DFT results

- galena (lead sulphide) (Fm-3m): r2SCAN meta-GGA cell volume per atom 26.7 Å³/atom [observed: volume 26.15 Å³/atom (diffraction)]
- KLi<sub>3</sub>Nb<sub>4</sub>O<sub>12</sub> (R3): DFT (PBEsol) cell volume per atom 11.4 Å³/atom
- Ti<sub>2</sub>SnO<sub>6</sub> (C222): SevenNet-0 (machine-learned potential) cell volume per atom 21.4 Å³/atom
- GeSiN<sub>2</sub>O (Cm): DFT-LDA cell volume per atom 12.6 Å³/atom
- ZnCdGeSiO<sub>6</sub> (R3): DFT-LDA cell volume per atom 9.9 Å³/atom
- In4P3Sb (I-42m): PBE+D3(BJ) cell volume per atom 27.9 Å³/atom
- CrB-type tantalum monoboride: PET-MAD-S 1.6 (machine-learned potential) cell volume per atom 11.2 Å³/atom [observed: volume 11.21 Å³/atom (diffraction)]
- Pt3ZnO6 (Cmmm): DFT (PBE) cell volume per atom 11.6 Å³/atom
- CsBa<sub>2</sub> (P6<sub>3</sub>/mmc): DFT (PBEsol) cell volume per atom 63.1 Å³/atom
- Al<sub>3</sub>BN<sub>4</sub> (P-43m): PBE+D3(BJ) cell volume per atom 9.2 Å³/atom
- In<sub>3</sub>Ga<sub>5</sub>P<sub>6</sub>AsSb (Cm): DFT (PBE) cell volume per atom 24.3 Å³/atom
- Cs<sub>2</sub>PtC<sub>2</sub> (P-3m1): r2SCAN meta-GGA cell volume per atom 29.4 Å³/atom [observed: volume 28.71 Å³/atom (diffraction)]
- Y<sub>3</sub>ScCu<sub>4</sub> (Im-3m): DFT (PBEsol) cell volume per atom 19.2 Å³/atom
- ordered GaSe<sub>0.5</sub>S<sub>0.5</sub> (P3m1): DFT-LDA cell volume per atom 22.1 Å³/atom
- HfZr3CN3 (Amm2): PET-OMAD-S (machine-learned potential) cell volume per atom 11.9 Å³/atom
- B1 zirconium monocarbide: SevenNet-l3i5 (machine-learned potential) cell volume per atom 13.2 Å³/atom [observed: volume 12.98 Å³/atom (298 K, diffraction)]